In the lab, NbB (Cmcm) shows a = 3.297, b = 8.722, c = 3.165 Å (on the paper's own axes). HSEsol gives CrB-type niobium monoboride (Cmcm) an a-axis length of 3.263 Å, a unit-cell edge length b of 8.660 Å and a length of lattice vector c of 3.146 Å.
As measured, BaCuSeF (P4/nmm) has a band gap of 3.0 eV (optical measurement). rVV10 predicts that BaCuSeF (P4/nmm) has a computed minimum vertical gap between the valence and conduction bands of 1.26 eV.
When Ni2MnIn (Fm-3m) is measured, a = 6.069 Å (L21, 298 K). PBE+D3 gives Heusler Ni2MnIn an a-axis length of 5.994 Å.
In experiments on MoF5 (C2/m), the formation enthalpy is -1387.4 kJ/mol, or -2.3966 eV/atom (monoclinic, 298 K). PBE+U predicts that molybdenum pentafluoride (MoF5) (C2/m) (remark: it relaxed far from the starting structure) has a heat of formation of -2.76 eV/atom.
In experiments on NdFeO3 (Pnma), a = 5.589, b = 7.762, c = 5.449 Å (293 K, diffraction, on the paper's own axes). optB88-vdW predicts that orthorhombic neodymium orthoferrite has an a-axis length of 5.667 Å, a unit-cell edge length b of 7.771 Å and a length of lattice vector c of 5.446 Å.
MACE-MPA-0 (a learned potential that was trained on PBE), at its own relaxed structure and not DFT's gives C15 LaPt2 a heat of formation of -1.09 eV/atom.
As measured, RbCoF3 (phase not stated) has an ordered moment of 3 μB (for Co, 4.2 K). PBE0 gives cubic perovskite rubidium cobalt fluoride a spin magnetic moment μS on the cobalt atom of 2.66 Bohr magnetons.
When Ge3N4 (phase not stated) is measured, the formation enthalpy is -15.1 kcal/mol (298 K). HSE06+D3 predicts that gamma-germanium nitride has a heat of formation of -0.13 eV/atom.
In the lab, CsNO3 (P31) shows a formation enthalpy of -506 kJ/mol (298 K). MS2 gives cesium nitrate (CsNO3) (P3_1) a heat of formation of -0.99 eV/atom.
Measurements on AlAs (F-43m) find a band gap of 2.2 eV (0 K). r2SCAN's gap plus its shift to 300 K, by r2SCAN's harmonic phonons, and in part a learned potential's expansion of a structure that it relaxed and DFT didn't gives zinc-blende AlAs (F-43m) (on the r2SCAN structure) a computed energy gap of 1.66 eV.
HSE06+D3 gives PbFeO(BO3) (Pnma) a spin magnetic moment μS on the iron atom of 3.98 Bohr magnetons.
Measurements on Ru (P63/mmc) find a bulk modulus of 320.8 GPa (300 K). RPA gives hexagonal close-packed ruthenium (single point on the r2SCAN geometry) a bulk modulus of 320 GPa.
When Na2O (Fm-3m) is measured, the volume is 14.25 Å³/atom (diffraction). PET-OMat (a learned potential that was trained on PBE), at its own relaxed structure and not DFT's gives Na2O (Fm-3m) an atomic volume of 14.6 Å3/atom.
In the lab, Mg(OH)2 (P-3m1) shows an electronic permittivity of 2.5 (brucite, single crystal, along c, square of measured refractive index). r2SCAN+rVV10 gives brucite magnesium hydroxide an optical dielectric constant of 2.51.
Measurements on CoNb2O6 (Pbcn) find a volume of 11.32 Å³/atom (diffraction). DFT-HSE06 predicts that CoNb2O6 (Pbcn) has an atomic volume of 11.3 Å3/atom.
Measurements on CaMn2O4 (Pbcm) find an ordered moment of 3.6 μB (orthorhombic, for Mn, 4.2 K). AM05 gives CaMn2O4 (Pbcm) a spin magnetic moment μS on the manganese atom of 2.97 Bohr magnetons.